Simulation summary

Compound  Space group  Case  Theory  Remark  Result  experiment
CGe3  P3m1, no. 156  -0.8% biaxial strain in the (10-10) plane  r²SCAN  -  near-Fermi-level density of states (DOS, window half-width ≈ 0.2 eV) 0.137 states/eV per atom; Drude plasma energy ħω_p averaged over directions 2.316 eV; ρ0λ averaged over transport directions 49.95 10⁻¹⁶ Ω m²; energy relative to the unstrained structure 1.602 meV atom⁻¹; average in-plane stress (tensile positive) -1.895 GPa; Fermi-surface average of vF 4.040 10⁵ m/s  -
At3CsRb2  P-3m1, no. 164  +1% biaxial strain in the (0001) plane  GGA-PBEsol  -  energy relative to the unstrained structure 0.299 meV atom⁻¹; average in-plane stress (tensile positive) 0.093 GPa  -
KNa2CuO2 (potassium sodium copper oxide)  I4/mmm, no. 139  -  HSE  -  calculated direct gap Eg,dir 3.845 eV  -
magnesium wolframate (MgWO4)  P21/c, no. 14  -  HSE  -  volume 26.8 Å³ per atom  MgWO4 (P2/c): volume = 10.98 Å³/atom (diffraction)
Al2AsBi  I-42d, no. 122  -  r²SCAN  without LO-TO splitting  highest phonon wavenumber at q = 0 (without LO–TO splitting) 356 cm⁻¹  -
AsBiSb2Y4  Cmmm, no. 65  -  PET-MAD-S 1.6 (machine-learned potential)  -  bulk modulus 57 GPa  -
InGaAl2O6 (indium gallium aluminum oxide)  R-3, no. 148  -0.5% uniaxial strain along [0001]  r²SCAN  without LO-TO splitting  highest phonon wavenumber at q = 0 (without LO–TO splitting) 715 cm⁻¹  -
Ba2ScBiO6 (barium scandium bismuth oxide)  R-3, no. 148  -  r²SCAN  doubtful  low-frequency dielectric constant 26.8  -
intermetallic Hf2Au3Ag  P4mm, no. 99  -  r²SCAN  -  E_f -0.46 eV/atom  -
aluminium diboride (AlB2)  P6/mmm, no. 191  -0.5% uniaxial strain along [0001]  r²SCAN  -  unit-cell parameter a 2.994 Å; lattice parameter c 3.245 Å; density 3.204 g/cm³; mean nearest-neighbour distance 1.942 Å; d_min(B–first shell) 1.728 Å; first-shell B bond distance (max.) 1.728 Å  unstrained AlB2 (P6/mmm): a = 3.005, c = 3.253 Å, density = 3.19 g/cm³ (298 K)
BaAl2Ge2  I4/mmm  -  HSE  -  calculated energy band gap 0.00 eV  -
KRhS2 (potassium rhodium sulfide)  P-3m1, no. 164  -  MACE-MPA-0 (machine-learned potential)  -  volume 21.4 Å³ per atom  -
intermetallic AgCuAl4  P4/mmm, no. 123  -  HSE  without LO-TO splitting  highest phonon wavenumber at q = 0 (without LO–TO splitting) 303 cm⁻¹  -
Cs4AuCuAs2 (cesium gold copper arsenide)  C2/m, no. 12  -1.5% uniaxial strain along [100]  r²SCAN  -  low-frequency dielectric constant 12.3  -
H2Se3TeY2  Pm, no. 6  -  DFT-LDA  doubtful: it includes the strain energy of another functional's geometry  excess enthalpy over a mechanical mixture of P21/m YHSe2 and P21/m YHTe2 22.54 meV atom⁻¹  -
H2I4LiRb  I222, no. 23  -  DFT-LDA  -  E_f -0.98 eV/atom  -
AgCNS  C2/c  -  r²SCAN  doubtful: it relaxed to a cell whose proportions differ from the given one's by over 8%  calculated energy band gap 2.70 eV  AgCNS (C2/c): band gap = 3.4 eV (powder, nanostructure, diffuse reflectance)
Br6CsLiRbRh  P3m1, no. 156  -  B3PW91  -  calculated direct gap Eg,dir 3.317 eV  -
Al3Bi2Ga2P3  Imm2, no. 44  -  mBEEF  -  volume 24.4 Å³ per atom  -
TaNi2P2  P-3m1  -  HSE  -  lowest Γ-point phonon frequency excluding acoustic modes (imaginary reported as negative) 141.3 cm⁻¹  -
gallium monosulfide (GaS)  Fmm2, no. 42  -  HSE06+D3  without LO-TO splitting  highest phonon wavenumber at q = 0 (without LO–TO splitting) 370 cm⁻¹  GaS (layered hexagonal, P63/mmc): highest zone-centre phonon = 359 cm⁻¹ (Raman spectroscopy)
PdSeTe  P21/c, no. 14  +1.6% uniaxial strain along [010], other dimensions held  v2-sregTM  -  near-Fermi-level density of states (DOS, window half-width ≈ 0.4 eV) 0.540 states/eV per atom  -
PSbTi2  P63/mmc, no. 194  -  GGA-PBEsol  -  volume 17.5 Å³ per atom  -
intermetallic ScPd2Zn2  P-3m1, no. 164  -  r²SCAN  -  density 7.423 g/cm³; mean nearest-neighbour distance 2.527 Å; unit-cell parameter a 4.444 Å; lattice parameter c 5.083 Å; average of the 11 shortest interatomic distances from the Zn site 2.875 Å  -